{"formula": "Fe2Pd", "sg": "Fd-3m", "xc": "DFT-PBEsol", "a-axis length [Å]": 6.652, "density [g/cc]": 9.843, "average nearest-neighbor distance ⟨dNN⟩ [Å]": 2.487}
{"formula": "AgAlTe2", "sg": "R-3m", "xc": "DFT (LDA)", "E_f [eV/atom]": -0.22}
{"formula": "stannite Cu2CdSiTe4", "xc": "DFT (LDA)", "mean atomic volume [Å^3/atom]": 26.7}
{"formula": "SnGeSi6", "sg": "Pmm2", "xc": "DFT-r2SCAN", "remark": "without LO-TO splitting", "highest phonon wavenumber at q = 0 (without LO–TO splitting) [cm⁻¹]": 483}
{"formula": "Fe7Al2", "sg": "P-3m1", "case": "at 3 GPa", "xc": "DFT-r2SCAN", "theoretical band gap [eV]": 0.00}
{"formula": "A15 Nb3Sn", "xc": "DFT-HSE06", "E_f [eV/atom]": -0.27, "lab value": "NbSn0.3333 (alloy, Pm-3n): formation enthalpy -21.59 kJ/mol (298 K, Knudsen effusion mass spectrometry at high temperature)"}
{"formula": "Ti3S2Se4", "sg": "P3m1", "xc": "rVV10", "frequency of the lowest Γ-point optical mode (negative values denote imaginary frequencies) [cm⁻¹]": 24.90}
{"formula": "NiCo2Sn2", "sg": "P-6m2", "xc": "HSE12", "remark": "not the ground state", "average DOS within approximately ±0.2 eV of the Fermi level [states/eV per atom]": 0.240, "spin polarization ratio near the Fermi energy [%]": -29.55, "largest on-site spin moment [μB]": 1.978}
{"formula": "ZnS", "sg": "P63mc", "xc": "DFT-HSE06", "theoretical Eg^dir [eV]": 3.406, "lab value": "ZnS (sphalerite, F-43m): band gap 3.7 eV (0 K)"}
{"formula": "PtRhCuAl3", "sg": "I4/mmm", "xc": "DFT (LDA)", "theoretical band gap [eV]": 0.00}
{"formula": "RhNiSi4", "sg": "R-3m", "xc": "PET-OMAD-S (machine-learned potential)", "arithmetic mean of the Voigt and Reuss shear moduli [GPa]": 44.16, "VRH-averaged elastic modulus E [GPa]": 121.2, "second-order elastic constant C11 [GPa]": 214.8, "second-order elastic constant C12 [GPa]": 130.8, "second-order elastic constant C13 [GPa]": 125.6, "second-order elastic constant C33 [GPa]": 232.1}
{"formula": "Zr3Co4Zn", "sg": "R-3m", "xc": "MACE-MPA-0 (machine-learned potential)", "arithmetic mean of the Voigt and Reuss shear moduli [GPa]": 49.68, "VRH-averaged elastic modulus E [GPa]": 133.6, "second-order elastic constant C11 [GPa]": 219.0, "second-order elastic constant C12 [GPa]": 112.4, "second-order elastic constant C13 [GPa]": 102.4, "second-order elastic constant C33 [GPa]": 218.1}
{"formula": "CoSiN2", "sg": "P63/mmc", "xc": "DFT-PBEsol", "incompressibility [GPa]": 239}
{"formula": "CdHg2Zn3Te6", "sg": "P3m1", "xc": "PET-MAD-S 1.6+D3(BJ) (machine-learned potential)", "remark": "without LO-TO splitting", "highest phonon wavenumber at q = 0 (without LO–TO splitting) [cm⁻¹]": 195}
{"formula": "D022 VAl3", "sg": "I4/mmm", "case": "-0.5% biaxial strain in the (110) plane", "xc": "DFT-HSE06", "frequency of the lowest Γ-point optical mode (negative values denote imaginary frequencies) [cm⁻¹]": 230.7}
{"formula": "ordered In0.25Al0.75N", "sg": "P3m1", "case": "at 8 GPa", "xc": "QSGW", "theoretical band gap [eV]": 3.56}
{"formula": "ordered Ga0.625Al0.375Sb0.5As0.5", "sg": "Amm2", "case": "+3% uniaxial strain along [100]", "xc": "DFT-HSE06", "theoretical band gap [eV]": 0.76}
{"formula": "Ta2PdSi2", "sg": "Immm", "xc": "DFT-r2SCAN", "mean atomic volume [Å^3/atom]": 15.0}
{"formula": "perovskite MgGeO3", "sg": "Pnma", "xc": "DFT-PBEsol", "remark": "without LO-TO splitting", "highest phonon wavenumber at q = 0 (without LO–TO splitting) [cm⁻¹]": 738, "lab value": "MgGeO3 (R-3): highest zone-centre phonon 722 cm⁻¹ (powder, Raman and infrared spectroscopy)"}
{"formula": "Sr2LaFeO6", "sg": "Fm-3m", "xc": "PBEsol+U", "remark": "not the ground state; doubtful", "conduction-band effective mass [m_0]": 0.28}
{"formula": "HfNbPtS6", "sg": "P3m1", "xc": "DFT (LDA)", "average DOS within approximately ±0.2 eV of the Fermi level [states/eV per atom]": 0.295}
{"formula": "TaSi2C3", "sg": "Imm2", "xc": "DFT-r2SCAN", "frequency of the lowest Γ-point optical mode (negative values denote imaginary frequencies) [cm⁻¹]": 165.2}
{"formula": "MoFe3Si2", "sg": "P4/mmm", "case": "+1.6% uniaxial strain along [001], other dimensions held", "xc": "DFT-HSE06", "remark": "without LO-TO splitting", "highest phonon wavenumber at q = 0 (without LO–TO splitting) [cm⁻¹]": 461}
{"formula": "Cu2Sb-type MnAlGe", "sg": "P4/nmm", "case": "-2% uniaxial strain along [001]", "xc": "SevenNet-0 (machine-learned potential)", "frequency of the lowest Γ-point optical mode (negative values denote imaginary frequencies) [cm⁻¹]": 86.64}